Computed values

r²SCAN gives the (110) surface of tetragonal WSi2 (space group I4/mmm) (11.4 Å film) a calculated VBM–CBM gap of 0.00 eV. In experiments on WSi2 (hexagonal, P6222), the band gap is 0.4 eV (film, resistivity vs temperature). HSE gives rocksalt PbTe a calculated VBM–CBM gap of 1.20 eV. In the lab, it shows a band gap of 0.32 eV (298 K). HSE predicts that ScAlN$_2$(110) surface (space group P4/mmm, no. 123) (film thickness 6.5 Å) has a calculated VBM–CBM gap of 2.25 eV. HSE06@PBE predicts that Al$_5$NP$_4$(100) surface (space group Imm2, no. 44) (film thickness 3.7 Å) has a calculated VBM–CBM gap of 2.91 eV. GGA-PBEsol predicts that Ruddlesden–Popper KLaTiO$_4$(100) surface (film thickness 3.8 Å) has a calculated VBM–CBM gap of 3.68 eV. Experiment gives bulk KLaTiO4 (P4/nmm) a band gap of 4.09 eV (powder). LDA (VWN) gives YInSc$_3$N$_5$ (space group Cm, no. 8) a calculated VBM–CBM gap of 0.65 eV. PBEsol+D3(BJ) gives Li$_2$ClF(110) surface (space group P4/mmm, no. 123) (film thickness 9.5 Å) (remark: doubtful: the cells may differ in a second way, such as a distortion that only some of them made, so their differences needn't come from the stated change) a calculated VBM–CBM gap of 6.96 eV. r²SCAN predicts that Al$_4$P$_3$Sb (space group Pmm2, no. 25) has a calculated VBM–CBM gap of 0.81 eV. HSE gives In$_2$GaPAs$_2$(11$\bar{2}$0) surface (space group P3m1, no. 156) (film thickness 8.4 Å) a calculated VBM–CBM gap of 1.72 eV. GGA-PBE predicts that La$_3$YO$_6$ (space group P3m1, no. 156) has a calculated VBM–CBM gap of 3.93 eV. DFT-LDA gives an atomically thin sheet of alpha-SnO (2 layers thick) a calculated VBM–CBM gap of 1.01 eV. Experiment gives SnO (P4/nmm) an optical gap of 4.2 eV (nanostructure, 1 layer, electron energy-loss onset). PBE0@PBE predicts that Ba$_2$ZnPBi (space group Ima2, no. 46) has a calculated VBM–CBM gap of 1.46 eV.